At the rev-vdW-DF2 level, Ge2As2Te5 (space group P-3m1) (under biaxial strain of +1.6% in the (0001) plane) shows a (0001) out-of-plane strain of -1.749 %.

According to PBEsol, Ag2ZnSnO4 (space group P-3m1) has a formation energy per atom of -0.78 eV atom⁻¹.

According to SevenNet-l3i5+D3(BJ) (machine-learned potential), lithium selenoindate (LiInSe2) (space group Pna2_1) has a formation energy per atom of -0.86 eV atom⁻¹.

According to PBEsol, Zr2Fe (space group I4/mcm) (+0.5% uniaxial strain along [100]) has an electronic density of states near the Fermi level (within about 0.2 eV) of 1.011 states/eV per atom, an E_strain of 0.113 meV/atom and an applied uniaxial stress (σ > 0 for tension) of 0.349 GPa.

According to r2SCAN, ordered Ga0.5Al0.5Sb (space group P-4m2) has a theoretical direct gap Eg,dir of 0.916 eV.

At the PBE level, HfTiGe2Si2 (space group F222) (remark: without LO-TO splitting) shows a top zone-centre optical mode of 360 1/cm.

According to PET-OMAD-S+D3(BJ) (machine-learned potential), ordered Cd0.5Zn0.5Se (space group R3m) (remark: without LO-TO splitting) has a top zone-centre optical mode of 222 1/cm.

According to PET-OMAD-S+D3(BJ) (machine-learned potential), In2AlSb3 (space group P3m1) has an elastic stiffness c44 of 19.72 GPa, a Poisson's ratio νH in the Hill approximation of 0.298, an empirical-model Hv of 3.365 GPa, a polycrystalline longitudinal sound velocity of 3.767 km/s, an isotropic aggregate VS of 2.021 km/s and a Debye temperature derived from elastic moduli of 212.6 K.

According to PBEsol, ordered Zr0.5Ti0.5O2 (space group I-4m2) (under biaxial strain of -1% in the (001) plane) has a theoretical bandgap of 2.32 eV. Experimentally, unstrained Zr0.5Ti0.5O2 (alloy, Pbcn) has a band gap of 3.65 eV (diffuse reflectance at room temperature).

At the PBE+D3(BJ) level, t-elemental selenium (-1% uniaxial deformation along [11-20]) (remark: doubtful: it relaxed to a cell whose proportions differ from the given one's by over 8%) shows an atomic volume of 24.3 Å^3/atom. Experimentally, unstrained Se (P3221) has a volume of 27.10 Å³/atom (diffraction).

According to PBE, Ba2LaNbO6 (space group Fm-3m) has a Poisson's ratio νH in the Hill approximation of 0.339, a polycrystalline longitudinal sound velocity of 5.512 km/s, an isotropic aggregate VS of 2.718 km/s and a Debye temperature derived from elastic moduli of 355.1 K.

At the PBE+D3(BJ) level, Hf3S4Se2 (space group P-3m1) (+2% biaxial strain in the (0001) plane) shows a (0001) out-of-plane strain of -0.823 %.

At the vdW-DF-cx level, TaHf2NbSi4 (space group Pmmm) shows an electronic density of states near the Fermi level (within about 0.2 eV) of 0.467 states/eV per atom.

According to PBEsol, In2GaAlS6 (space group P-6m2) (at 4 GPa) has a relative change in volume ΔV/V0 of -4.280 %.

According to PBEsol, GeSi2O6 (space group C222) (+0.8% uniaxial deformation along [001]) (remark: doubtful) has a minimum distance from Ge to its nearest neighbors of 1.749 Å and a longest Ge–neighbour distance in the first coordination sphere of 1.749 Å.

According to PBE, ScInAl2N4 (space group I-4) (under biaxial strain of -1% in the (001) plane) has an atomic volume of 12.7 Å^3/atom.